Simulation summary

* TaIrCo$_4$ in F-43m: optB88-vdW average volume per atom 12.3 A^3/atom
* As$_2$O$_3$ in R3m: PET-OMat-S+D3(BJ) (machine-learned potential) average volume per atom 18.0 A^3/atom [experimental value: As2O3 (P21/c): volume 16.25 Å³/atom (100 K, diffraction)]